First-principles data

When Co3NiPt (R3m) is calculated with DFT-PBEsol, the lowest zone-center optical phonon frequency (negative if imaginary) is 71.07 cm^-1.

We ran SCAN on Al3B3N3P2Sb (P31m) and found that its median photon energy of the optical transitions is 5.866 eV.

We ran r²SCAN+D3(BJ) on C2H9N4O4Bi (Cc) and found that its hole eff. mass (directional harmonic avg.) is 3.143 m₀.

We ran rev-vdW-DF2 on HfPd2Se6 (C2/m) (+2% biaxial strain in the (010) plane, other dimensions held) (remark: doubtful: the gap is so narrow that the bands may be crossed or inverted) and found that its calculated energy gap is 0.11 eV.

When Ca2Cl2Te (P-3m1) is calculated with DD-r²SCANH, the calculated minimum direct band gap is 4.836 eV.

We ran WC on Ba2ScNbO6 (Amm2) (-1.5% biaxial strain in the (010) plane) (remark: doubtful) and found that its hole eff. mass (directional harmonic avg.) is 1.652 m₀.

We ran optB88-vdW on NiSbSe4 (C2/m) (P = 0.5 GPa) and found that its average DOS within approximately ±0.2 eV of the Fermi level is 0.617 states/eV per atom.

We ran DFT-r2SCAN on Al7CaMgSr (P-4m2) (P = 4 GPa) and found that its lattice constant a is 4.295 angstrom, its cell parameter along the c axis is 22.57 angstrom, its density is 2.719 g cm⁻³, its avg. NN distance r_NN is 2.727 angstrom, its minimum first-shell distance around Ca is 3.270 angstrom and its longest center-to-vertex distance in the Ca coordination polyhedron is 3.586 angstrom.

When SSbSc (P4/nmm) is calculated with PET-OMat-S (machine-learned potential), the ΔH_f is -1.06 eV atom⁻¹.

We ran DFT-HSE06 on AlGa6Li (P4/mmm) (P = 10 GPa) and found that its average DOS within approximately ±0.2 eV of the Fermi level is 0.344 states/eV per atom.

When ClHRb2 (P4/mmm) is calculated with DFT-HSE06, the mean atomic volume is 33.8 Å³ per atom.

We ran r²SCAN+SOC on Fe6Ga2N (Fm-3m) and found that its average DOS within approximately ±0.2 eV of the Fermi level is 0.807 states/eV per atom, its largest atomic spin magnetic moment is 2.588 μ_B and its maximum on-site orbital magnetic moment (absolute value) is 0.067 μ_B.

When LuSnY (P4/nmm) is calculated with DFT-r2SCAN, the average DOS within approximately ±0.2 eV of the Fermi level is 0.529 states/eV per atom.

We ran rVV10 on Nb3Ni5Ti2 (P4/mmm) (remark: doubtful: it includes the strain energy of another functional's geometry) and found that its ΔH_f is -0.23 eV atom⁻¹.

When BiCu2In5Ni2 (P3m1) is calculated with HSE12s+SOC, the average DOS within approximately ±0.2 eV of the Fermi level is 0.269 states/eV per atom.

We ran rVV10 on C26H18N4Ni (Cmc21) (P = 1.5 GPa) (remark: doubtful: the cell isn't fully relaxed) and found that its electron band mass is 2.23 m₀.

We ran r²SCAN+D3(BJ) on Br2GeI (C2/m) and found that its ΔH_f is -0.76 eV atom⁻¹.

When CrH6Li3 (C2/m) is calculated with DFT-PBEsol, the K_0 is 43 GPa.

When CuNaSe (Cmme) (-2% (001) biaxial strain) is calculated with DFT-PBEsol, the calculated energy gap is 1.67 eV.

When MnFePtNi9 (P4mm) (-2.4% biaxial strain in the (001) plane) is calculated with DFT-PBEsol, the mean atomic volume is 10.8 Å³ per atom.

We ran DFT-PBEsol on Ba3O9RuTiZr (Amm2) and found that its net magnetic moment μ is 0.11 Bohr magnetons per atom.

We ran DFT-r2SCAN on Au3HfNaTe4 (P-43m) (+2.4% (001) biaxial strain) and found that its mean atomic volume is 31.6 Å³ per atom.

When ordered Sn0.5Si3Ge2.5C (R3m) is calculated with DFT-r2SCAN, the lattice constant a is 3.763 angstrom, the cell parameter along the c axis is 64.76 angstrom, the density is 4.229 g cm⁻³, the avg. NN distance r_NN is 2.202 angstrom, the minimum first-shell distance around Si is 1.885 angstrom and the longest center-to-vertex distance in the Si coordination polyhedron is 2.389 angstrom.

When Ag12NiPt (P-1) is calculated with PET-OMat-S (machine-learned potential), the lowest zone-center optical phonon frequency (negative if imaginary) is 50.90 cm^-1.

When Co3Rh5 (P4/mmm) is calculated with MACE-MPA-0 (machine-learned potential), the modulus of rigidity (Hill average) is 120.8 GPa, the Young's modulus E in the Hill approximation is 309.2 GPa, the elastic stiffness constant C11 is 426.9 GPa, the elastic stiffness constant C12 is 99.92 GPa, the elastic stiffness constant C13 is 182.1 GPa and the elastic stiffness constant C33 is 325.8 GPa.

When Al3Ir4Ti (P4/mmm) is calculated with mBEEF (remark: doubtful: it includes the strain energy of another functional's geometry), the ΔH_f is -1.07 eV atom⁻¹.

When Pb2ZnGe2O7 (P-421m) is calculated with DFT-HSE06, the E_onset (α = 10 μm⁻¹) is 4.917 eV, the reflectance at 589 nm is 11.08 %, the refractive index at a wavelength of 589 nm is 1.998, the Im(ñ) at 589 nm is 0.000, the refractive index at a wavelength of 193 nm is 2.321 and the Im(ñ) at 193 nm is 0.816.

We ran DFT-r2SCAN on Y6AsBi3Sb2 (C2) (-1.5% uniaxial strain along [100]) and found that its mean atomic volume is 29.6 Å³ per atom.

When Au2FeIn (Pmmm) (+3% strain along [100], no Poisson relaxation) is calculated with HSE03, the net magnetic moment μ is 0.00 Bohr magnetons per atom.

We ran PET-MAD-S 1.6 (machine-learned potential) on Ba5AuZn4 (P4/mmm) and found that its mean atomic volume is 33.2 Å³ per atom.

We ran evGW0@r²SCAN on tetradymite (Bi2Te2S) (R-3m) and found that its calculated energy gap is 0.72 eV. Experimentally, Bi2Te2S (R-3m) has a band gap of 0.22 eV (polycrystal, from the Seebeck coefficient against temperature).

We ran HSE06+D3 on C10H12P2O4 (P-1) and found that its calculated energy gap is 4.88 eV.